DFT results

Task: estimate the PET-MAD-S 1.6 (machine-learned potential) result for trigonal SnPb₄Si [P3m1] (pressure: 1.5 GPa).
Answer: volume 35.1 Å3/atom

Task: estimate the DFT-LDA result for rhombohedral SnGe₅Si₂ [R3m] (-1.5% isotropic strain within the (0001) plane).
Answer: computed VBM–CBM gap 0.00 eV

Q: What does DFT (PBEsol) give for cubic calcium fluoride (CaF₂) [Fm3̄m] (under uniaxial strain of +2% in the [001] direction)?
A: The volume is 13.5 Å3/atom.
In the lab, unstrained CaF2 (Fm-3m) shows a volume of 13.59 Å³/atom (298 K, diffraction).

Task: estimate the DFT (PBE) result for cubic NbRu₂Ti [Fm3̄m] (remark: doubtful).
Answer: density of electronic states g(E) within roughly 0.2 eV on either side of the Fermi level 0.872 states/eV per atom